DFT results

Q: What does rSCAN give for NbVK2O6 in Fm-3m (remark: doubtful)?
A: The hole mass (harmonic mean over directions) is 1.481 m_e.

Task: estimate the GGA-PBEsol result for TaSbO5 in I4mm.
Answer: lattice constant a 5.298 Å, lattice constant c 9.260 Å, density 4.890 g/cm³, mean distance to the nearest neighbour 1.902 Å, shortest distance from Ta to its first shell of neighbours 1.856 Å and longest distance from Ta to its first shell of neighbours 1.921 Å

Task: estimate the GGA-PBEsol result for Al2NiRu in P4/mmm.
Answer: formation energy -0.68 eV per atom

Q: What does optB88-vdW give for MoNb3Si8 in P2/m (at the lattice parameters of W3MoSi8)?
A: The density of states within about 0.4 eV of the Fermi level is 0.302 states/eV per atom.

Q: What does MACE-MPA-0 (machine-learned potential) give for TiHfN in Cmmm (under uniaxial strain of +2.4% in the [010] direction, other dimensions fixed)?
A: The energy relative to the unstrained cell is 8.021 meV/atom and the uniaxial stress, positive in tension is 7.460 GPa.

Task: estimate the B3LYP result for HfTiO4 in P-421m (-2.4% biaxial strain in the (110) plane).
Answer: theoretical band gap 4.18 eV
When HfTiO4 (orthorhombic, Pbcn) is measured, the optical gap is 3.42 eV (film, as deposited, indirect allowed transition, XPS Hf:Ti 0.48:0.52, optical absorption).

Q: What does PBE0@PBE give for a nanosheet of ordered AlTe0.5Se0.5 (isotropic in-plane strain of -1%)?
A: The theoretical band gap is 3.04 eV.

Q: What does PBE+D4 give for ordered BiSbSe1.5Te1.5 in R3m (biaxially strained by -2% in the (0001) plane) (remark: doubtful: the gap is so narrow that the bands may be inverted)?
A: The hole mass (harmonic mean over directions) is 0.151 m_e.

Task: estimate the r2SCAN+rVV10 result for ordered MgSn0.5Si0.5O3 in R3 (remark: doubtful).
Answer: hole mass (harmonic mean over directions) 2.025 m_e

Q: What does PBE+D3(BJ) give for In2GaAl2As5 in R3m (-1% biaxial strain in the (11-20) plane)?
A: The volume is 24.8 Å³ per atom.

Task: estimate the WC result for WTa in Cmmm (biaxially strained by +1.2% in the (001) plane).
Answer: theoretical band gap 0.00 eV

Q: What does GGA-PBEsol give for CoMg3F8 in Cmmm (biaxially strained by -1% in the (100) plane)?
A: The net magnetic moment is 0.25 μB per atom.

Q: What does PET-OMat-S (machine-learned potential) give for V2Ti2CN in I-4m2?
A: The formation energy is -0.80 eV per atom.

Task: estimate the MACE-MPA-0 (machine-learned potential) result for a nanosheet of GeSc2SeTe3.
Answer: mean in-plane Young's modulus of the sheet 81.45 N/m

Task: estimate the PET-OMat-S (machine-learned potential) result for MgCrO2 in R-3m (remark: not the ground state; without LO-TO splitting).
Answer: highest zone-center phonon frequency 507 cm⁻¹

Task: estimate the GGA-PBEsol result for WP2 in C2/m (-3% uniaxial strain along [010]).
Answer: theoretical band gap 0.00 eV
Measurements on unstrained WP2 (Cmc21) find a band gap of 0 eV (a metal, no gap).

Q: What does GGA-PBE give for ε-ZrH2 in I4/mmm?
A: The density of states within about 0.2 eV of the Fermi level is 0.213 states/eV per atom, the mean Fermi velocity is 4.373 10⁵ m/s, the shear modulus (Hill average) is 29.74 GPa, the Young's modulus (Hill average) is 83.01 GPa, the elastic constant C11 is 221.7 GPa and the elastic constant C12 is 94.22 GPa.

Task: estimate the PBE+U result for MnKOF3 in Pbam.
Answer: net magnetic moment 0.50 μB per atom

Task: estimate the GGA-PBE result for RuFeNiAl in F-43m.
Answer: formation energy -0.31 eV per atom

Task: estimate the GGA-PBEsol result for AgIr in Cmmm (remark: without LO-TO splitting).
Answer: highest zone-center phonon frequency 199 cm⁻¹

Q: What does GGA-PBEsol give for Sc3In2N5 in R-3m (-0.8% biaxial strain in the (0001) plane) (remark: doubtful: the differences between the cells may be largely numerical noise or rounding)?
A: The mean electron effective mass is 0.35 electron masses.

Q: What does GGA-PBEsol give for WHfN2 in P-6?
A: The elastic constant C33 is 659.0 GPa, the elastic constant C44 is 182.6 GPa, the Poisson's ratio (Hill average) is 0.255, the longitudinal speed of sound in a polycrystal is 6.154 km/s, the transverse speed of sound in a polycrystal is 3.531 km/s and the elastic Debye temperature is 520.5 K.

Q: What does GGA-PBEsol give for GaInCdSe4 in I-4 (biaxially strained by -4.5% in the (110) plane)?
A: The mean electron effective mass is 0.09 electron masses.

Task: estimate the r²SCAN result for ordered Ca0.5Ba0.5Hf0.5Zr0.5O3 in Pm (remark: doubtful).
Answer: hole mass (harmonic mean over directions) 2.118 m_e

Q: What does PET-MAD-S 1.6 (machine-learned potential) give for MoTiSe4 in P2/m (remark: doubtful: it includes the strain energy of another functional's geometry)?
A: The formation energy is -0.86 eV per atom.

Task: estimate the GGA-PBEsol result for rhombohedral AlLaO3 (biaxially strained by +2% in the (11-20) plane).
Answer: mean electron effective mass 0.57 electron masses

Q: What does GGA-PBEsol give for SiTe2 in I-42d (remark: doubtful)?
A: The mean electronic relative permittivity is 9.998 and the long-wavelength refractive index (mean over directions) is 3.162.

Task: estimate the GGA-PBEsol result for Bi2TaSbO10 in P4mm.
Answer: volume 20.8 Å³ per atom

Q: What does GGA-PBE give for CrTa4Ge2Si in I4/mcm?
A: The net magnetic moment is 0.00 μB per atom.

Q: What does SevenNet-l3i5 (machine-learned potential) give for ordered Ta0.75Nb0.25Al in I4/mmm?
A: The volume is 16.8 Å³ per atom.

Task: estimate the LAK result for RbHg4As3 in P4/mmm.
Answer: theoretical band gap 0.00 eV

Q: What does GGA-PBEsol give for GaHgTe2 in R-3m (at the lattice parameters of InGaTe2)?
A: The resistivity times mean free path, ρλ (along c) is 21.47 10⁻¹⁶ Ω m².